Computed values

With revPBE, we obtain for CsCl-type TlBr [Pm-3m] a modulus of elasticity in shear (isotropic) of 4.69 GPa, an E<sub>iso</sub> of 12.7 GPa, an isotropic Poisson ratio ν of 0.353, an elastic modulus C<sub>11</sub> of 30.1 GPa, an elastic modulus C<sub>12</sub> of 6.6 GPa and an elastic modulus C<sub>13</sub> of 6.6 GPa. Experiment gives it a shear modulus of 8.7 GPa, a Young's modulus of 24 GPa, a Poisson's ratio of 0.32, a C11 of 37.6 GPa (cubic, single crystal, 298 K) and a C12 of 14.8 GPa (single crystal, 293 K, ultrasonic). Calculations on tetragonal lutetium nickel borocarbide [I4/mmm, No. 139] with revPBE+D3 yield a modulus of elasticity in shear (isotropic) of 79.7 GPa, an E<sub>iso</sub> of 211 GPa, an isotropic Poisson ratio ν of 0.326, an elastic modulus C<sub>11</sub> of 292 GPa, an elastic modulus C<sub>12</sub> of 176 GPa and an elastic modulus C<sub>13</sub> of 141 GPa. Measurements on it find a C11 of 293.9 GPa (77 K, ultrasonic phase method) and a C12 of 163.4 GPa (77 K, ultrasonic phase method).